First-principles data

Q: What does DFT-r2SCAN give for AgAl4 (R-3m)?
A: The volume is 16.2 Å^3/atom.

Q: What does r²SCAN+rVV10 give for BaSI (Immm)?
A: The volume is 38.6 Å^3/atom.

Q: What does r²SCAN+rVV10 give for Rb2InGe4As7 (#8)?
A: The volume is 27.6 Å^3/atom.

Q: What does r²SCAN+rVV10 give for NaBa3In (Cmcm)?
A: The volume is 45.9 Å^3/atom.

Q: What does DFT-r2SCAN give for YZrGa3 (Immm)?
A: The volume is 20.0 Å^3/atom.

Task: estimate the DFT-r2SCAN result for L12 VPd3.
Answer: volume 14.6 Å^3/atom
In experiments on VPd3 (I4/mmm), the volume is 14.34 Å³/atom (diffraction).

Q: What does DFT-r2SCAN give for CdGeAsP (I212121)?
A: The volume is 23.8 Å^3/atom.

Q: What does r²SCAN+rVV10 give for NdGaTe2 (#11)?
A: The volume is 28.2 Å^3/atom.

Task: estimate the DFT-r2SCAN result for Ba8ZrNb19O36 (#123).
Answer: volume 13.4 Å^3/atom

Task: estimate the vdW-DF-cx result for ScTe5 (#63).
Answer: volume 32.2 Å^3/atom

Task: estimate the DFT-r2SCAN result for V2SiO5 (#141).
Answer: volume 11.2 Å^3/atom

Q: What does DFT-r2SCAN give for Ti4Re3Al (Pmmm)?
A: The volume is 15.2 Å^3/atom.

Q: What does DFT-r2SCAN give for Rb2PdF6 (#225)?
A: The volume is 17.3 Å^3/atom.
In experiments on Rb2PdF6 (Fm-3m), the volume is 17.48 Å³/atom (diffraction).

Task: estimate the r²SCAN+rVV10 result for Ca2LaZn (#139).
Answer: volume 33.4 Å^3/atom

Q: What does DFT-r2SCAN give for Th3Ni3Sn4 (#220)?
A: The volume is 22.5 Å^3/atom.

Task: estimate the DFT-HSE06 result for cuprous thiocyanate (#186).
Answer: volume 17.9 Å^3/atom
Experiment gives CuSCN (Pbca) a volume of 16.53 Å³/atom (diffraction).

Task: estimate the DFT-r2SCAN result for Sc2SnO5 (#38).
Answer: volume 13.3 Å^3/atom

Task: estimate the r²SCAN+rVV10 result for Cs2Cd2S3 (C2/m).
Answer: volume 30.9 Å^3/atom

Task: estimate the DFT-r2SCAN result for ScMoB4 (#191).
Answer: volume 9.2 Å^3/atom

Q: What does DFT-r2SCAN give for AgZn2InS4 (#31)?
A: The volume is 21.9 Å^3/atom.

Task: estimate the DFT-HSE06 result for KTP-type TlTiO(AsO4).
Answer: volume 15.0 Å^3/atom

Q: What does DFT-HSE06 give for Zn2MoO4(TeO3) (#4)?
A: The volume is 14.6 Å^3/atom.
Experiment gives it a volume of 14.14 Å³/atom (293 K, diffraction).

Q: What does DFT-HSE06 give for Ag3SnTe3 (R-3)?
A: The volume is 27.8 Å^3/atom.

Q: What does r²SCAN+rVV10 give for InSbSe (#11)?
A: The volume is 29.2 Å^3/atom.

Task: estimate the DFT-r2SCAN result for Sc2GeS (#166).
Answer: volume 19.5 Å^3/atom

Task: estimate the r²SCAN+rVV10 result for Y3As2S (#71).
Answer: volume 23.3 Å^3/atom

Q: What does DFT-r2SCAN give for La3Pt4 (#148)?
A: The volume is 23.3 Å^3/atom.

Q: What does DFT-r2SCAN give for HfTa4Re5 (#123)?
A: The volume is 16.4 Å^3/atom.

Task: estimate the r²SCAN+rVV10 result for MgZn2P2 (#164).
Answer: volume 17.1 Å^3/atom

Q: What does DFT-HSE06 give for Sr2Hf3O8 (C2/m)?
A: The volume is 15.2 Å^3/atom.

Q: What does DFT-r2SCAN give for Bi6SeO12 (#148)?
A: The volume is 15.1 Å^3/atom.

Q: What does DFT-r2SCAN give for B2 MgHg?
A: The volume is 20.5 Å^3/atom.
In the lab, MgHg (Pm-3m) shows a volume of 20.35 Å³/atom (diffraction).